Formula & Symmetry & Case & Theory & Remark & Volume [Å^3/atom] & experiment \\
\hline
PICl6 & P-42_1m & - & r2SCAN+D3(BJ) & - & 30.2 & - \\
Ni2AgIn4 & R-3m & - & vdW-DF3-opt2 & - & 19.9 & - \\
Rb4F3Br & Pmmm & - & SOGGA11 & - & 37.9 & - \\
Ni3In2Bi & P6_3/mmc & - & r²SCAN & - & 17.9 & - \\
C14H12N2O4 & P-1 & - & PET-OMAD-S+D3(BJ) (machine-learned potential) & - & 9.0 & volume = 9.71 Å³/atom (173 K, diffraction) \\
MnFe4Co4Ni & P4mm & -3% [110] uniaxial strain & MEAM (force field) & - & 11.5 & - \\
Ti6Fe5Al & Immm & - & EAM (force field) & - & 14.5 & - \\
TiGaBr6 & R-3 & - & GGA-PBEsol & - & 25.9 & - \\
Ge9C7 & P3m1 & - & GFN1-xTB (tight binding) & doubtful: it relaxed to a cell whose proportions differ from the given one's by over 8% & 14.4 & - \\
Li2HgSiSe4 & Fmm2 & - & r²SCAN & - & 24.0 & - \\
IrAg & Pm-3m & - & DFT-LDA & - & 14.9 & - \\
CaYZn2Ga2 & P-3m1 & - & GGA-PBEsol & - & 20.3 & - \\